Calculated properties

Task: estimate the GGA-PBEsol result for Mg3ZnCd2Te6 (space group P31m).
Answer: calculated band gap 1.30 eV

Q: What does LDA (VWN) give for a (100) film of MnP (about 8 Å thick)?
A: The calculated band gap is 0.00 eV.

Task: estimate the PBE+D3 result for a nanosheet of gallium monosulfide.
Answer: calculated band gap 2.58 eV

Q: What does MS2 give for SSeW (space group P-3m1)?
A: The calculated band gap is 0.81 eV.
Experimentally, SSeW (P3m1) has an optical gap of 1.84 eV (film, 1 layer, photoluminescence band centre).

Q: What does HSE06@PBE give for a nanosheet of ordered InTe0.5Se0.5 (space group Cm) (2L)?
A: The calculated band gap is 1.42 eV.

Task: estimate the PBE+D3(BJ) result for a sheet of alpha-MgCl2 (space group R-3m) (3 layers).
Answer: calculated band gap 5.80 eV
Measurements on bulk MgCl2 (R-3m) find a band gap of 9.2 eV.

Q: What does HSEsol give for a nanosheet of Ge4H?
A: The calculated band gap is 0.55 eV.

Q: What does GGA-PBEsol give for Hf2TaNbTi4O16 (space group Imm2)?
A: The calculated band gap is 0.00 eV.

Q: What does r2SCAN meta-GGA give for the (11-20) surface of TaNbN (space group P3m1) (7.7 Å film)?
A: The calculated band gap is 0.00 eV.

Task: estimate the HSE06@PBE result for the (010) surface of HfO2 (space group Pca21) (5.0 Å film).
Answer: calculated band gap 5.19 eV
When HfO2 (phase not stated) is measured, the band gap is 6.0 eV (gate dielectric).

Task: estimate the r2SCAN meta-GGA result for ordered Al0.5Ga1.5O3 (space group Cm).
Answer: calculated band gap 3.56 eV
Experiment gives Al0.5Ga1.5O3 (alloy, monoclinic beta, C2/m) a band gap of 5.15 eV (film, XPS energy loss onset).

Task: estimate the GGA-PBE result for the (100) surface of HfZrO4 (space group I-4m2) (4.0 Å film).
Answer: calculated band gap 4.59 eV

Task: estimate the vdW-DF-cx result for HfSSe (space group P3m1).
Answer: calculated band gap 0.54 eV

Task: estimate the PBE+D3 result for a nanosheet of B4N3P (space group R-3m) (thickness 1 layer).
Answer: calculated band gap 3.10 eV

Task: estimate the HSE06+D4 result for anhydrous lithium hydroxide (space group P4/nmm).
Answer: calculated band gap 6.22 eV

Q: What does GGA-PBE give for a (100)-oriented magnesium metaniobate surface (space group P-421m) (t_film = 4.8 Å)?
A: The calculated band gap is 3.99 eV.
When bulk MgNb2O6 (Pbcn) is measured, the optical gap is 4.2 eV (single crystal, 15 K, optical absorption edge).

Q: What does r2SCANh give for aluminium nitride (space group F-43m)?
A: The calculated band gap is 4.64 eV.
Measurements on it find a band gap of 5.34 eV (zinc blende, indirect).

Task: estimate the DFT-LDA result for a (111)-oriented diamond-cubic germanium surface (H-passivated thin film, t = 9.8 Å).
Answer: calculated band gap 0.66 eV

Q: What does HSE06 hybrid DFT give for C10Si8SnTi (space group Pm)?
A: The calculated band gap is 2.17 eV.

Q: What does GGA-PBE give for body-centered cubic elemental lead?
A: The calculated band gap is 0.00 eV.
In the lab, Pb (Fm-3m) shows a band gap of 0 eV (a metal, no gap).

Task: estimate the HSE06@PBE result for a nanosheet of BiSbSeTe2.
Answer: calculated band gap 1.30 eV

Q: What does HSE06 hybrid DFT give for a (11-20) thin film of sodium bismuth disulfide (thickness ≈ 8 Å, indexed as {110} in the underlying cubic cell, Sb substituted for the outermost Bi)?
A: The calculated band gap is 2.40 eV.

Q: What does PBE+rVV10L give for the (11-20) surface of PtSTe (space group P3m1) (3.8 Å film)?
A: The calculated band gap is 0.66 eV.

Task: estimate the HSE06 hybrid DFT result for AgCl2Cu (space group P3m1).
Answer: calculated band gap 2.04 eV